[LDA] HfSbCl (P3m1), sheet, 1 layer (remark: doubtful: it includes the strain energy of another functional's geometry): enthalpy of formation = -0.95 eV per atom
[PET-OMat-S (machine-learned potential)] orthorhombic intermetallic PdAuSn8 (C222) (remark: without LO-TO splitting): ω_max(Γ) = 148 1/cm
[LDA] cubic BAs (F-43m), (110)-oriented surface, 8.5 Å thick film: CBM depth below vacuum = 4.90 eV
[PBE] orthorhombic nickel silicide NiSi (Pmmn), (100)-oriented surface, 9.0 Å thick film: density of states within about 0.2 eV of the Fermi energy = 0.392 states/eV per atom
[MACE-MPA-0 (machine-learned potential)] orthorhombic intermetallic NiAl2 (Immm), (001)-oriented surface, 8.0 Å thick film: surface energy per unit area = 1.30 J m⁻²
[HSE06@PBE] WSSe (R3m): calculated Eg (direct) = 2.336 eV; vs experimental value: WSSe (alloy, P63/mmc): optical gap = 1.77 eV (1 layer, micro-photoluminescence peak)
[PBE] orthorhombic GaBP2 (Pmc21): atomic volume = 15.8 A^3/atom
[PET-MAD-S 1.6 (machine-learned potential)] Fe (Fm-3m), (111) surface, 9.8 Å film: surface energy per unit area = 2.90 J m⁻²; vs experimental value: Fe (phase not stated): mean surface energy = 1.95 J/m² (solid-vapor surface)